Computed values

NbHf2TiO8 (space group C222) / DFT (LDA) / calculated band gap: 0.00 eV
BiSeCl (space group P21/m) / rev-vdW-DF2 / heat of formation: -0.72 eV per atom
δ-SnAu, uniaxial strain ∥ [0001]: +1.5% / LAK / volume per atom: 25.1 Å^3/atom; vs experiment: unstrained SnAu (P63/mmc): volume 22.35 Å³/atom (diffraction)
UBa2Na2O2S4 (space group P-1), +4.5% equibiaxial strain in (001), other strain components zero / DFT (r2SCAN) / static dielectric constant κ: 13.1
ordered Hf0.5Zr0.5Mo2O8 (space group C2/m), uniaxial strain ∥ [100]: +1% / DFT (r2SCAN) (remark: doubtful) / average electron effective mass: 0.96 m₀
Ni9FeZr2 (space group P4/mmm) / hybrid DFT (HSE06) / net spin moment: 0.50 μB/atom
Ba4WSnO8 (space group P4/mmm) / SCAN / heat of formation: -2.67 eV per atom
Co8W3Mn (space group P-4m2) / DFT (r2SCAN) / net spin moment: 1.48 μB/atom
HfZnO3 (space group R-3), lattice parameters set to ZnTiO3 values / r²SCANh / calculated band gap: 5.86 eV
ordered Cd0.6Hg0.4Se0.8Te0.2 (space group Imm2) / hybrid DFT (HSE06) / heat of formation: -0.55 eV per atom
Ni3Fe5 (space group Cmmm) / DFT (r2SCAN) / volume per atom: 11.4 Å^3/atom
Pt2Si3 (space group P63/mmc), uniaxial strain ∥ [11-20]: -0.5% / DFT (r2SCAN) / lattice parameter c: 12.02 Å / ρ_calc: 9.913 g/cm3 / avg. NN distance r_NN: 2.461 Å / shortest Si–neighbor distance in the first coordination shell: 2.419 Å / distance from Si to its farthest first-shell neighbor: 2.738 Å / average transverse strain: 0.202 %; vs experiment: Pt2Si3 (P63/mmc): a = 3.841, c = 11.924 Å (film, X-ray diffraction)
Ti2CrIr2NiAl2 (space group P-4m2) / BEEF-vdW / net spin moment: 0.13 μB/atom
Ir2NiSe4 (space group C2/m) / SevenNet-l3i5 (machine-learned potential) (remark: without LO-TO splitting) / highest optical phonon frequency at Γ: 220 1/cm
In3Se4 (space group R-3m), uniaxial strain ∥ [1-100]: -3.6% / r²SCAN+D4+SOC / DOS near E_F (about ±0.2 eV): 0.158 states/eV per atom
TaCa2ScO6 (space group P4/mmm) / MACE-MPA-0 (machine-learned potential) / lowest Γ-point phonon frequency excluding acoustic modes (imaginary reported as negative): -133.8 1/cm